Simulation summary

1. monoclinic Cu₂GeS₃: r2SCAN formation energy -0.41 eV per atom [experiment: formation enthalpy = -214 kJ/mol (by electromotive force measurements)]
2. tetragonal MgTe₃O₈ [P4₂/m, No. 84]: r2SCAN+rVV10 calculated least direct gap 3.01 eV
3. β-NaFeO2-type MgSiN₂: strained cells' stresses (r2SCAN+rVV10) longitudinal modulus, as AMSET was given it 339 GPa
4. MgCoSiO₄ olivine: r2SCAN+U free path beyond which half of the heat is carried at 300 K by the Boltzmann equation in r2SCAN+U 23.5 nm, share of the heat-carrying phonons' scattering that is by four-phonon collisions at 300 K by the Boltzmann equation in r2SCAN+U 6.0 %
5. Sn5Se7 [C2/m]: r2SCAN formation energy -0.41 eV per atom
6. monoclinic CuCdAlS₃ [Cm, No. 8]: r2SCAN shear modulus 28 GPa, Young's modulus 74 GPa
7. YHfN2 [R-3m]: r2SCAN formation energy -1.99 eV per atom
8. ThTi2O6 [C2/c]: r2SCAN density 6.43 g/cm³, energy above competing phases 2 meV/atom, cohesive energy 7.19 eV/atom [experiment: density = 6.462 g/cm³ (α, single crystal, from lattice constants, X-ray)]